DFT results

According to r²SCAN, hexagonal BN (-1.6% strain applied along the [1-100] axis) (remark: doubtful) has a direction-averaged hole mass mh (harmonic mean) of 1.232 m_e. At the HSE06@PBE level, Ge5SiN8 (Pm) shows a calculated min. direct gap of 3.727 eV. According to r²SCAN, BaSrZr2O6 (Pmm2) (-1.5% strain applied along the [010] axis) has a me* of 0.85 m_e. According to PBE+D3(BJ), Cs2Li2TeSe3 (P3m1) (under 0.5 GPa) has a me* of 0.56 m_e. At the HSE03 level, Ca2TiCrO6 (P4/mmm) shows a largest single-site spin moment (m_max) of 1.724 μB. At the r²SCAN level, vacancy-ordered double perovskite Rb2SnBr6 (Fm-3m) shows a volume of 34.5 A^3/atom. At the PW91 level, PtAl2 (I4/mmm) ((001) biaxial strain, ε = -2%) shows a calculated Eg of 0.00 eV. In the lab, unstrained PtAl2 (Fm-3m) shows a band gap of 0 eV (a metal, no gap). At the r²SCAN level, BaSrTi2O6 (Pmm2) (+2.4% [001] uniaxial strain, lateral dimensions fixed) shows a me* of 0.76 m_e. At the r²SCAN level, CsMnF3 (Pm-3m) (at the lattice parameters of CsTiF3) shows a largest single-site spin moment (m_max) of 4.635 μB. Experiment gives unstrained CsMnF3 (Pm-3m) an ordered moment of 4.77 μB (for Mn, 10 K, neutron powder diffraction). According to r²SCAN, TiSnS4 (I-4) (+1.5% strain applied along the [001] axis) has a volume of 27.0 A^3/atom. According to GW (G0W0 from PBE), In2GaAlS6 (P-6m2) has a calculated Eg of 0.90 eV. At the r²SCAN level, Mg2SiGeN4 (Pc) ((010) biaxial strain, ε = +1.5%) shows a calculated min. direct gap of 4.117 eV. According to HSE, PbTi2SnO6 (P4/mmm) has a calculated Eg of 2.23 eV. At the LDA level, an ultrathin sheet of BiSbSe2Te (in-plane εxx = εyy = +2%) (remark: without LO-TO splitting) shows an ω_max(Γ) of 182 cm^-1. At the PET-OMat-S (machine-learned potential) level, TaW2Si6 (C222) (remark: without LO-TO splitting) shows an ω_max(Γ) of 421 cm^-1. According to r2SCAN+D3(BJ)-ATM, 2H-WSe2 ((0001) biaxial strain, ε = -1.2%) has a lowest zone-center optical phonon frequency (negative if imaginary) of 20.59 cm^-1.